compound	space group	theory	mean atomic volume [Å³/atom]	measured
molybdenum monoarsenide	P6̄m2, no. 187	SevenNet-l3i5 (machine-learned potential)	16.4	-
Au₂CoIn₃Ni₁₀	Pmmm, no. 47	r2SCAN meta-GGA	13.1	-
HgO₃Pb	R3̄, no. 148	MACE-MPA-0 (machine-learned potential)	15.0	-
Sn3As2S6	P-3	HSE06 hybrid DFT	25.8	-
elemental chromium	Pm3̄n, no. 223	MACE-MPA-0 (machine-learned potential)	11.9	Cr (Im-3m): volume = 11.99 Å³/atom (diffraction)
AlCr	P4/nmm, no. 129	GGA-PBEsol	12.8	-
CoFeNi₃PtV₂	Imm2, no. 44	r2SCAN meta-GGA	11.9	-
Co₃Ru₃TiW	P4̄m2, no. 115	GGA-PBEsol	12.5	-
AuKSe	Cmcm, no. 63	PET-OMAD-S (machine-learned potential)	29.1	volume = 29.27 Å³/atom (diffraction)
InRh₅Ta₄	P4/mmm, no. 123	MACE-MPA-0 (machine-learned potential)	16.2	-
CrV	Fd3̄m, no. 227	GGA-PBEsol	11.9	-
AlMo₃PtTiW₂	Pm, no. 6	r2SCAN meta-GGA	15.5	-
Ag₃Al₆Au₅	Amm2, no. 38	SevenNet-0 (machine-learned potential)	17.0	-
AlAuHf	P6̄2m, no. 189	r²SCAN+D3(BJ)-ATM	18.0	-
ordered Li₂BaCd₂Si₀.₅Ge₁.₅	Cm, no. 8	PET-OMat-S (machine-learned potential)	23.2	-
Ag₈Li₃	C2/m, no. 12	GGA-PBEsol	16.0	-